{"formula": "BiCuSeO", "sg": "P4/nmm, No. 129", "xc": "DFT (PBEsol)", "cell volume per atom [Å³ per atom]": 16.9}
{"formula": "orthorhombic tin monoselenide", "sg": "Pnma, No. 62", "case": "under uniaxial strain of -0.8% in the [100] direction", "xc": "DFT-LDA", "cell volume per atom [Å³ per atom]": 25.5, "expt.": "unstrained SnSe (Fm-3m): volume 27.27 Å³/atom (diffraction)"}